## Nb₈C [P4/mmm]
DFT-r2SCAN results
mean atomic volume: 17 Å^3/atom

## Sc₅Ge₂ [R3̄m]
DFT-r2SCAN results
mean atomic volume: 21 Å^3/atom

## Cu5O4F [P-1]
DFT-r2SCAN results
mean atomic volume: 12 Å^3/atom

## ScSb₃Te₆ [C2/m]
r²SCAN+rVV10 results
mean atomic volume: 32 Å^3/atom

## ZnSn2SiO5 [P21/c]
r²SCAN+rVV10 results
mean atomic volume: 14 Å^3/atom

## CeFeAl3Si [P21/m]
DFT-r2SCAN results
mean atomic volume: 17 Å^3/atom

## MnRh₃Sb₄ [Pmc2₁]
r²SCAN+rVV10 results
mean atomic volume: 20 Å^3/atom

## FeSnSe₃ [P2₁/m]
r²SCAN+rVV10 results
mean atomic volume: 25 Å^3/atom

## Mg₃Sn [I4/mmm]
DFT-r2SCAN results
mean atomic volume: 22 Å^3/atom

## BaAg₂MnO₆ [P1]
DFT-r2SCAN results
mean atomic volume: 15 Å^3/atom

## ordered Ga₁.₅Al₀.₅O₃ [C2/c]
DFT-r2SCAN results
mean atomic volume: 10 Å^3/atom

## iron phosphorus trisulfide [C2/m]
r²SCAN+rVV10 results
mean atomic volume: 19 Å^3/atom
lab value: volume 19.73 Å³/atom (diffraction)

## AgCu₂SbO₄ [C2/c]
r²SCAN+rVV10 results
mean atomic volume: 14 Å^3/atom

## molybdenum monoxide [I4₁32]
DFT-r2SCAN results
mean atomic volume: 12 Å^3/atom

## CaAuInO₄ [C2/c]
DFT-r2SCAN results
mean atomic volume: 15 Å^3/atom

## CaTaWC [Amm2]
DFT-r2SCAN results
mean atomic volume: 20 Å^3/atom